Calculated properties

Task: estimate the PBEsol result for Ca4SnN4 (P-1) (on the lattice of Ca4TiN4).
Answer: calculated smallest direct gap 1.228 eV

Q: What does HSE06 give for BaCa2O6Se (R-3) ((0001)-plane biaxial strain: +2%)?
A: The calculated smallest direct gap is 4.762 eV, the energy relative to the unstrained cell is 8.167 meV/atom and the mean in-plane stress, positive in tension is 4.444 GPa.

Task: estimate the HISS result for 2H-BaNiO3 (P63/mmc).
Answer: calculated smallest direct gap 3.812 eV

Task: estimate the HISS result for Cd2Sn2P3Sb (C2) (+3% biaxial strain in the (010) plane).
Answer: calculated smallest direct gap 0.935 eV, energy relative to the unstrained cell 12.95 meV/atom and mean in-plane stress, positive in tension 2.481 GPa

Task: estimate the HSE06 result for AuGaS2 (I-42d) (on the lattice of AgGaS2).
Answer: calculated smallest direct gap 0.961 eV

Q: What does HISS give for Cu2TlAlSeS3 (P1)?
A: The calculated smallest direct gap is 1.762 eV.

Task: estimate the evGW0@r2SCAN result for Al2GaInN4 (I-42m).
Answer: calculated smallest direct gap 3.376 eV

Task: estimate the HSE06 result for AsSe2Tl (R3m).
Answer: calculated smallest direct gap 0.986 eV

Task: estimate the mTASK result for CdPb3SSe3 (Imm2) ((001) plane strained biaxially by +1%, remaining dimensions unchanged).
Answer: calculated smallest direct gap 2.251 eV

Task: estimate the PBEsol result for Li3O4Ta (I-42m).
Answer: calculated smallest direct gap 5.531 eV
Experiment gives Li3O4Ta (alloy, Fm-3m) a smallest direct gap of 4.95 eV (diffuse reflectance).

Task: estimate the LDA result for ordered GaP0.75As0.25 (P3m1).
Answer: calculated smallest direct gap 0.869 eV

Q: What does vdW-DF-C09 give for AgH4MoNSe4 (I-4) (on the lattice of AgH4MoNS4)?
A: The calculated smallest direct gap is 0.954 eV.